Simulation summary

compound, symmetry, case, functional, remark, theoretical electronic band gap [eV], observed
tin(II) selenide, "I4/m, tetragonal", -, HSE06, -, 1.08, "SnSe (B29, Pnma): band gap = 0.88 eV"
antiperovskite SnSr3O, "Pm-3m, cubic", -, N12, -, 0.00, -
CdHg2ZnTe4, I-4, -, CAM-B3LYP, -, 2.97, -
CuIr, "Pm-3m, cubic", -, HSE06, -, 0.00, -
Ga2Se2Te, "I4_1md, tetragonal", -, r2SCAN+D3(BJ), -, 2.12, -
BiIn2AgI6, "R3, rhombohedral", -, HSE06, -, 2.05, -
Ag2MgGeSe4, "I-4, tetragonal", -0.8% strain applied along the [100] axis, r2SCAN, -, 1.00, -
La2NiZn, Amm2, -1.5% biaxial strain in the (001) plane, HSE06, -, 0.00, -
half-Heusler NiVSb, -, at a pressure of 2.5 GPa, r2SCAN+rVV10, -, 0.00, -
Mo4W3Nb2, "P-3m1, trigonal", ε_biax = -0.5% in the (0001) plane, HISS, -, 0.00, -
CoMn3, "P6_3/mmc, hexagonal", -, HSE06, -, 0.00, -
Co2ScBSi, "Fmm2, orthorhombic", -, BLYP, -, 0.00, -
AgKTe, "P-6m2, hexagonal", -, HSE06, -, 1.16, -
Pb2SeTe, R-3m, -, HSE06, -, 0.94, "PbSe0.5Te0.5 (alloy, Fm-3m): band gap = 0.3 eV (300 K, optical gap)"
SnIn2ZnO6, "R-3, rhombohedral", -, r2SCAN, -, 1.75, -
Co3Pt, "Pm-3m, cubic", -, HSE06, -, 0.00, -
CuZr4, "I4/mmm, tetragonal", in the unit cell of Zr4Ag, PBEsol, -, 0.00, -
NaCaBN2, I-4m2, -, LDA, -, 1.83, -
1T-titanium(IV) selenide, -, +3.6% strain applied along the [11-20] axis, r2SCAN, -, 0.00, "unstrained TiSe2 (1T, normal (undistorted) phase, P-3m1): band gap = 0.08 eV (single crystal, ARPES)"
YLaO2, "R-3m, rhombohedral", -, HISS, -, 0.00, -
Ga2In2AsSb3, "Pmm2, orthorhombic", ε_biax = +1% in the (100) plane, PBEsol, -, 0.00, -
Zn2BeS3, "Imm2, orthorhombic", -, HSE06, -, 4.13, -
A15 Mo3Ge, -, -, sX-LDA, -, 0.00, "band gap = 0 eV (A15, a metal, no gap)"
Be2Mg2Se3Te, R3m, +1% uniaxial strain along [1-100], HSE06, -, 1.99, -
AlGaSnI6, R3, -0.5% uniaxial strain along [1-100], HSE06+D3(BJ), -, 2.77, -
TiTaB4, "P6/mmm, hexagonal", -, HSEsol+SOC, -, 0.00, -
magnesium germanium nitride, "I-42d, tetragonal", ε_biax = -3.6% in the (110) plane, HSE06, -, 4.20, "MgGeN2 (Pna21): band gap = 4.28 eV (film, optical transmittance)"
InTi3, "I4/mmm, tetragonal", +2% strain applied along the [001] axis, LDA (VWN), -, 0.00, -
Sn2Ni2CaO7, "I4/mmm, tetragonal", -, HSE06, not the ground state, 2.82, -
LiNaSe2, "P-6m2, hexagonal", -, HISS, doubtful, 0.95, -
Sn3Ge2C, I-4m2, +2% uniaxial strain along [001], HSE06, -, 0.00, -
Ba4SSe3, Cmmm, -, HSE06, -, 2.88, -